First-principles data

## Sc3Ir9B4 (R-3m, no. 166)
DFT (PBE) results
magnetic moment: 0.0 μB per atom

## YCu5S4 (P2/c, no. 13)
DFT (PBE) results
magnetic moment: 0.0 μB per atom

## Rb2CuAs (Cmcm, no. 63)
DFT (PBE) results
magnetic moment: 0.0 μB per atom

## SbF3 (Ama2, no. 40)
PBE+D3 results
magnetic moment: 0.0 μB per atom

## MgMn2H4 (Fd-3m, no. 227)
DFT (r2SCAN) results
magnetic moment: 0.8 μB per atom

## LaSBr (P21/c, no. 14)
vdW-DF3-opt2 results
magnetic moment: 0.0 μB per atom

## Na2Sn3Br8 (C2/m, no. 12)
r²SCAN+rVV10 results
magnetic moment: 0.0 μB per atom

## Rb3LiSb4O12 (R3)
DFT (r2SCAN) results
magnetic moment: 0.0 μB per atom

## gamma-Ti3O5 (C2/c)
r²SCAN+U results
magnetic moment: 0.2 μB per atom

## Ti4MoSiB2 (I4/mcm, no. 140)
DFT (r2SCAN) results
magnetic moment: 0.0 μB per atom

## GdZr4N5 (P4/nmm, no. 129)
DFT (r2SCAN) results
remark: the magnetic order is undecided
magnetic moment: 0.0 μB per atom

## γ'-MoC (P63/mmc, no. 194)
DFT (r2SCAN) results
magnetic moment: 0.0 μB per atom

## SrFeO3 (R-3m, no. 166)
DFT (r2SCAN) results
magnetic moment: 0.7 μB per atom
expt.: SrFeO3 (Pm-3m): saturation moment per atom = 0.7 μB (in a saturating field, 4 K, pulsed-field magnetization along [111])

## CsSnBrCl2 (P4/mmm, no. 123)
HSEsol results
magnetic moment: 0.0 μB per atom

## NaBaN (P-62m, no. 189)
DFT (r2SCAN) results
magnetic moment: 0.0 μB per atom

## K3As7 (R3, no. 146)
DFT (r2SCAN) results
magnetic moment: 0.0 μB per atom

## Ti2Rh (I4/mmm, no. 139)
DFT (PBE) results
magnetic moment: 0.0 μB per atom

## TiMnGa (P63/mmc, no. 194)
DFT (PBE) results
magnetic moment: 0.6 μB per atom

## KNa2CuO2 (I4mm, no. 107)
r²SCAN+rVV10 results
magnetic moment: 0.0 μB per atom

## SbCH3Cl2 (P21/m)
r²SCAN+rVV10 results
magnetic moment: 0.0 μB per atom

## Na3CrO4(O2)2 (P2, no. 3)
DFT (PBE) results
magnetic moment: 0.2 μB per atom

## Pd3VTe4 (P-43m)
DFT (PBE) results
magnetic moment: 0.1 μB per atom

## KBrF4 (I4/mcm, no. 140)
PBE0 results
magnetic moment: 0.0 μB per atom

## Na2CrO2F (P63mc)
DFT (PBE) results
magnetic moment: 0.0 μB per atom

## LaPdCd4 (Cmcm, no. 63)
DFT (PBE) results
magnetic moment: 0.0 μB per atom

## Mg2Zr4VN8 (I4/mmm)
DFT (r2SCAN) results
magnetic moment: 0.0 μB per atom

## YbLu2O4 (Cmcm, no. 63)
DFT (r2SCAN) results
magnetic moment: 0.0 μB per atom

## Hg2GeS4 (I-4, no. 82)
r²SCAN+rVV10 results
magnetic moment: 0.0 μB per atom

## CaPtIn4 (Cmcm)
DFT (r2SCAN) results
magnetic moment: 0.0 μB per atom

## CsNb2Cl5 (I4mm)
r²SCAN+rVV10 results
magnetic moment: 0.0 μB per atom

## AlU3O6(OH)6 (R-3, no. 148)
r²SCAN+U results
magnetic moment: 0.0 μB per atom

## Rb3Cu3Co2S6 (C2, no. 5)
DFT (r2SCAN) results
magnetic moment: 0.0 μB per atom